{"compound": "Sc3BIn", "space_group": "R-3m", "system": "substitutional N impurity at the B site, substituted fraction x = 1/7", "method": "PBE", "remark": "doubtful", "density of states within about 0.4 eV of the Fermi energy [states/eV per atom]": 0.714}
{"compound": "MoReS2Te2", "space_group": "Imm2", "method": "revTPSS", "density of states within about 0.4 eV of the Fermi energy [states/eV per atom]": 0.394}
{"compound": "Mn4SbAs3", "space_group": "P-6m2", "method": "PW91", "density of states within about 0.4 eV of the Fermi energy [states/eV per atom]": 0.705, "spin polarization ratio near the Fermi energy [%]": -16.52, "largest atomic spin magnetic moment [μB]": 2.967}
{"compound": "delafossite AgNiO2", "space_group": "R-3m", "method": "r2SCAN", "density of states within about 0.4 eV of the Fermi energy [states/eV per atom]": 0.394, "spin polarization ratio near the Fermi energy [%]": 99.33, "largest atomic spin magnetic moment [μB]": 0.992, "experiment": "AgNiO2 (2H delafossite, charge-ordered tripled cell, P6322): ordered moment = 1.552 μB (for Ni, 4 K, neutron powder diffraction)"}
{"compound": "ThScAs2", "space_group": "P4/mmm", "method": "LDA (VWN)", "remark": "doubtful", "density of states within about 0.4 eV of the Fermi energy [states/eV per atom]": 0.505}
{"compound": "TaWSSe3", "space_group": "P3m1", "method": "rev-vdW-DF2", "remark": "doubtful", "density of states within about 0.4 eV of the Fermi energy [states/eV per atom]": 0.384}
{"compound": "BaFe2Al9", "space_group": "P6/mmm", "system": "neutral Fe vacancy defect, 24-atom supercell", "method": "PBE", "density of states within about 0.4 eV of the Fermi energy [states/eV per atom]": 0.410}
{"compound": "Ti3HfCN3", "space_group": "R3m", "system": "neutral N vacancy defect (site 3 of 3), biaxially strained by +4.5% in the (0001) plane, cell of 32 atoms", "method": "r2SCAN", "density of states within about 0.4 eV of the Fermi energy [states/eV per atom]": 0.369}
{"compound": "GaAl3As4", "space_group": "P2/m", "system": "neutral Al-on-As antisite (next to 5 Al and 1 Ga), 32-atom cell", "method": "WC", "density of states within about 0.4 eV of the Fermi energy [states/eV per atom]": 0.316}
{"compound": "NbMoSn2S5Se3", "space_group": "Cm", "method": "rev-vdW-DF2", "remark": "doubtful: the average over energy may be far from the value at the Fermi level itself, and can even change the other way", "density of states within about 0.4 eV of the Fermi energy [states/eV per atom]": 0.424}
{"compound": "Ti4VCN4", "space_group": "R3m", "system": "substitutional O impurity at the N site (site 3 of 4), 8.33% O doping", "method": "PBE", "density of states within about 0.4 eV of the Fermi energy [states/eV per atom]": 0.486, "spin polarization ratio near the Fermi energy [%]": 9.33, "total spin moment ms of the cell [μB]": 1.894, "largest atomic spin magnetic moment [μB]": 0.651}
{"compound": "Mo3WSi8", "space_group": "Immm", "method": "PBEsol", "density of states within about 0.4 eV of the Fermi energy [states/eV per atom]": 0.118, "GH [GPa]": 191.8, "Hill-averaged Young's modulus [GPa]": 447.2, "Poisson's ratio (Voigt–Reuss–Hill average)": 0.166, "longitudinal sound speed in the polycrystalline material [km/s]": 8.133, "vt (polycrystal) [km/s]": 5.147}
{"compound": "CeNiAs", "space_group": "P63/mmc", "method": "PBEsol", "remark": "doubtful", "density of states within about 0.4 eV of the Fermi energy [states/eV per atom]": 1.690, "spin polarization ratio near the Fermi energy [%]": 53.54}
{"compound": "Ag3Sb", "space_group": "Pmmn", "system": "substitutional Si impurity at the Sb site, 25% Si-doped, under +1% (010) epitaxial strain", "method": "r2SCAN", "density of states within about 0.4 eV of the Fermi energy [states/eV per atom]": 0.246}
{"compound": "Pt5Pd2NiSi8", "space_group": "Pm", "system": "substitutional Ga impurity at the Si site (site 1 of 8), 6.25% Ga doping", "method": "r2SCAN", "density of states within about 0.4 eV of the Fermi energy [states/eV per atom]": 0.231}
{"compound": "Sn5C3", "space_group": "P-43m", "system": "Si substituting for C, 8.33% Si", "method": "rev-vdW-DF2", "density of states within about 0.4 eV of the Fermi energy [states/eV per atom]": 0.235}
{"compound": "WMoGeSi3", "space_group": "Cm", "method": "PW91", "density of states within about 0.4 eV of the Fermi energy [states/eV per atom]": 0.160}
{"compound": "TiWSi4", "space_group": "F222", "system": "neutral Si vacancy (next to 5 Si, 3 Ti and 2 W), 36-atom cell", "method": "r2SCAN", "density of states within about 0.4 eV of the Fermi energy [states/eV per atom]": 0.305}
{"compound": "HfWN2", "space_group": "P-6m2", "system": "C substituting for N, 1 in 18", "method": "PBE", "density of states within about 0.4 eV of the Fermi energy [states/eV per atom]": 0.320}
{"compound": "HfTiN2", "space_group": "P4/mmm", "system": "C substituting for N (next to 2 Hf and 4 Ti), 6.25% C", "method": "PBEsol", "density of states within about 0.4 eV of the Fermi energy [states/eV per atom]": 0.379}
{"compound": "TiTaSi4", "space_group": "F222", "system": "Al substituting for Si (14-fold site), 1 in 24", "method": "PBEsol", "remark": "doubtful: the average over energy may be far from the value at the Fermi level itself, and can even change the other way", "density of states within about 0.4 eV of the Fermi energy [states/eV per atom]": 0.267}
{"compound": "ZrCuSi2", "space_group": "P4/nmm", "method": "r2SCAN", "remark": "doubtful", "density of states within about 0.4 eV of the Fermi energy [states/eV per atom]": 0.337}
{"compound": "NbW3S7Se", "space_group": "P3m1", "system": "As substituting for S (site 1 of 7), 1 in 21", "method": "r2SCAN+D3(BJ)", "remark": "doubtful: the average over energy may be far from the value at the Fermi level itself, and can even change the other way", "density of states within about 0.4 eV of the Fermi energy [states/eV per atom]": 0.215}
{"compound": "CoCuSi2", "space_group": "Pmc21", "method": "PBEsol", "density of states within about 0.4 eV of the Fermi energy [states/eV per atom]": 0.313}